[rVV10] Bi4Sb2Te9 (space group C2/m): enthalpy of formation = -0.19 eV/atom
[PET-OMat-S+D3(BJ) (machine-learned potential)] ScInGa2Al4P8 (space group Pm): enthalpy of formation = -0.50 eV/atom
[SevenNet-l3i5 (machine-learned potential)] Hf2SnPbSi4O16 (space group Imm2): enthalpy of formation = -2.35 eV/atom
[MS2] ZnAl2O4 spinel (space group Fd-3m) (remark: doubtful: it includes the strain energy of another functional's geometry): enthalpy of formation = -2.66 eV/atom [expt.: formation enthalpy = -2071 kJ/mol (298 K)]
[PBE] BiSb3PO4Cl (space group Cm): enthalpy of formation = -0.91 eV/atom
[r²SCAN] Cu2TlSe2 (space group I4/mmm): enthalpy of formation = -0.32 eV/atom [expt.: formation enthalpy = -0.2459 eV/atom (298 K, EMF of cells with a Cu+ solid electrolyte)]
[PBEsol] OsRu3GeSn3 (space group P1): enthalpy of formation = 0.01 eV/atom
[SevenNet-l3i5 (machine-learned potential)] InAlO3 (space group R-3c): enthalpy of formation = -2.19 eV/atom
[r²SCAN] Ga6P2NAs3 (space group P31m): enthalpy of formation = -0.40 eV/atom
[PET-OMAD-S (machine-learned potential)] In3AsP2 (space group Cmc21): enthalpy of formation = -0.20 eV/atom
[revPBE] ordered Be2Zn3Se1.5S0.5Te3 (space group Pm) (remark: doubtful: it includes the strain energy of another functional's geometry): enthalpy of formation = -0.48 eV/atom
[PBE+D3(BJ)] β-TeO2: enthalpy of formation = -1.10 eV/atom [expt.: formation enthalpy = -1.12 eV/atom (orthorhombic)]
[PET-MAD-S 1.6 (machine-learned potential)] Cu3In2GaS3Se3 (space group P31m): enthalpy of formation = -0.52 eV/atom
[PET-OMat-S (machine-learned potential)] ZrW3Te8 (space group Pm) (remark: doubtful: it includes the strain energy of another functional's geometry): enthalpy of formation = -0.20 eV/atom
[PBEsol] LaYO3 (space group P3m1): enthalpy of formation = -3.56 eV/atom
[PBEsol] ordered Al0.375Ga0.625Te0.25Se0.25S0.5, 2D form (remark: doubtful: it includes the strain energy of another functional's geometry): enthalpy of formation = -0.56 eV/atom
[r²SCAN] gamma-Ca3P2O8: enthalpy of formation = -3.17 eV/atom [expt.: Ca3P2O8 (phase not stated): formation enthalpy = -4119 kJ/mol (298 K)]
[r2SCAN+rVV10] ordered YSc0.5AlIn0.5N3 (space group C2/m) (remark: doubtful: it includes the strain energy of another functional's geometry): enthalpy of formation = -1.40 eV/atom
[PBE+D3] Ge5SiP6 (space group Cm) (remark: doubtful: it includes the strain energy of another functional's geometry): enthalpy of formation = -0.05 eV/atom
[PET-OMat-S (machine-learned potential)] MoCr2Si6 (space group C222): enthalpy of formation = -0.35 eV/atom
[PBE] ordered Ga0.5Al0.5N (space group P3m1): enthalpy of formation = -0.90 eV/atom
[revPBE+D3(BJ)] In2GaAl2P5 (space group R3m) (remark: doubtful: it includes the strain energy of another functional's geometry): enthalpy of formation = -0.34 eV/atom
[rev-vdW-DF2] CdCl2-type NiI2 (remark: not the ground state): enthalpy of formation = -0.41 eV/atom [expt.: formation enthalpy = -96.65 kJ/mol (298 K)]
[MACE-MPA-0 (machine-learned potential)] GeSc2S4 (space group I-4m2): enthalpy of formation = -1.33 eV/atom
[PBE] Li2La2In11Ga (space group Fmm2) (remark: doubtful: it includes the strain energy of another functional's geometry): enthalpy of formation = -0.27 eV/atom
[PBEsol] ReRu (space group P-3m1) (remark: doubtful: it includes the strain energy of another functional's geometry): enthalpy of formation = -0.02 eV/atom
[r²SCAN] CrNbC2 (space group P-6m2): enthalpy of formation = -0.01 eV/atom
[r2SCAN+D3(BJ)] demicheleite-(Br) (BiSBr) (space group Pnma) (remark: doubtful: it includes the strain energy of another functional's geometry): enthalpy of formation = -0.78 eV/atom [expt.: formation enthalpy = -168.2 kJ/mol (powder, 298 K, decomposition pressure measurements)]
[PET-OMAD-S (machine-learned potential)] ordered GaP0.5As0.5 (space group Pmn21): enthalpy of formation = -0.35 eV/atom
[PBE] MoGeSi (space group I4mm) (remark: doubtful: it includes the strain energy of another functional's geometry): enthalpy of formation = -0.28 eV/atom
[PW91] α-Si3N4 (space group P31c) (remark: doubtful: it includes the strain energy of another functional's geometry): enthalpy of formation = -1.21 eV/atom [expt.: formation enthalpy = -828.7 kJ/mol, or -1.227 eV/atom (powder, 298.15 K, fluorine combustion calorimetry)]
[PBE] ordered Sb2Se0.5S0.5Te2 (space group Pm): enthalpy of formation = -0.15 eV/atom